Simulation summary

InCa3O [Pm-3m] / LDA+U (remark: without LO-TO splitting) / top zone-centre optical mode 285 cm-1
aluminum arsenide (AlAs), under 4.5 GPa / DFT-PBEsol (remark: without LO-TO splitting) / top zone-centre optical mode 377 cm-1; vs measured: AlAs (zinc blende, F-43m) at ambient pressure: highest zone-centre phonon 363 cm⁻¹ (Raman)
MgIn2Se4 [I-42m] / WC (remark: without LO-TO splitting) / top zone-centre optical mode 286 cm-1
CuTi5 [Cmmm] / DFT-r2SCAN (remark: without LO-TO splitting) / top zone-centre optical mode 262 cm-1
Mn3CrMo2 [R-3m] / DFT-HSE06 (remark: without LO-TO splitting) / top zone-centre optical mode 298 cm-1
Zn4Cd2SeS5 [P1], uniaxially strained by +1% along [001] / DFT-PBEsol (remark: without LO-TO splitting) / top zone-centre optical mode 322 cm-1
WTaSe2Te2 [P3m1] / rev-vdW-DF2 (remark: without LO-TO splitting) / top zone-centre optical mode 262 cm-1
Zn2Ni4ScYSr2 [C222] / DFT-PBEsol (remark: without LO-TO splitting) / top zone-centre optical mode 220 cm-1
PdTaHg [P4/nmm], fixed HgHfPd cell / SevenNet-l3i5 (machine-learned potential) (remark: without LO-TO splitting) / top zone-centre optical mode 177 cm-1
SiSSe [C2/m], (001) plane strained biaxially by -1.5% / r2SCAN+D3(BJ) (remark: without LO-TO splitting) / top zone-centre optical mode 584 cm-1
NbCdGa2 [P4/mmm] / PET-OMat-S (machine-learned potential) (remark: without LO-TO splitting) / top zone-centre optical mode 201 cm-1
Pb2TeI2 [R-3m] / DFT (LDA) (remark: without LO-TO splitting) / top zone-centre optical mode 118 cm-1
Ge4Si3C [Pm], (100) plane strained biaxially by -3.6% / GFN1-xTB (tight binding) (remark: doubtful: it relaxed to a cell whose proportions differ from the given one's by over 8%; without LO-TO splitting) / top zone-centre optical mode 666 cm-1
Y2ScAg3 [P4/mmm] / PET-OMAD-S (machine-learned potential) (remark: without LO-TO splitting) / top zone-centre optical mode 186 cm-1
SnMg3Te4 [I-42m] / PET-OMAD-S (machine-learned potential) (remark: without LO-TO splitting) / top zone-centre optical mode 252 cm-1
disilver trioxide (Ag2O3) [Fdd2] / DFT-PBEsol (remark: without LO-TO splitting) / top zone-centre optical mode 577 cm-1